* hexagonal Se2TlY [P63/mmc, hexagonal], -2% (0001) biaxial strain: PBEsol static dielectric constant κ 22.0
* cubic BaO3Os [Pm-3m, cubic], at a pressure of 8 GPa: PBEsol lowest optical-branch frequency at the BZ center (negative for an imaginary mode) 129.5 cm-1
* tetragonal dihafnium silicide [I4/mcm, tetragonal], +2.4% (001) biaxial strain: HSE06 calculated band gap E_g 0.00 eV
* BaPdS2O6 [C2/c]: AM05 (remark: doubtful) conduction-band effective mass 3.07 mₑ
* trigonal B3P2Sb [P3m1, trigonal], -0.75% (0001) biaxial strain: PET-OMat-S (machine-learned potential) strain energy per atom 1.579 meV/atom, mean in-plane stress (negative in compression) -2.455 GPa
* monoclinic platinum diarsenide [C2/c, monoclinic]: r²SCAN (remark: doubtful) hole conductivity effective mass (directional harmonic mean) 0.948 mₑ
* triclinic Ag2HgS2SeSnTe [P1, triclinic]: PBEsol calculated band gap E_g 0.00 eV
* tetragonal Ni3Sc2Y [P4/mmm, tetragonal], in the YSc2Pd3 lattice: r²SCAN average nearest-neighbor distance 2.857 Å, average distance from the Ni site to its first coordination shell 3.067 Å
* hexagonal CsCuTe [P-6m2, hexagonal]: LDA average volume per atom 30.8 Å3/atom
* rhombohedral AgLuSSe [R-3m, rhombohedral]: HISS calculated band gap E_g 2.70 eV
* Ta4CN3 [P2/m]: r²SCAN electronic density of states near the Fermi level (within about 0.2 eV) 0.290 states/eV per atom
* orthorhombic ordered NaBr0.75Cl0.25 [Amm2, orthorhombic]: HSE06 conduction-band effective mass 0.44 mₑ
* tetragonal Fe5S4 [I4/m, tetragonal]: SOGGA magnetic moment per atom 0.48 μ_B/atom
* tetragonal AsCa4ClS2 [I4/mmm, tetragonal]: PET-MAD-S 1.6 (machine-learned potential) average volume per atom 24.4 Å3/atom
* MoPt2-type Ni2V: r²SCAN heat of formation -0.23 eV atom⁻¹
* cubic magnesium orthosilicate [Fd-3m, cubic], -1.2% (001) biaxial strain: PBEsol average volume per atom 9.3 Å3/atom [experiment: unstrained Mg2SiO4 (Fd-3m): volume = 9.36 Å³/atom (diffraction)]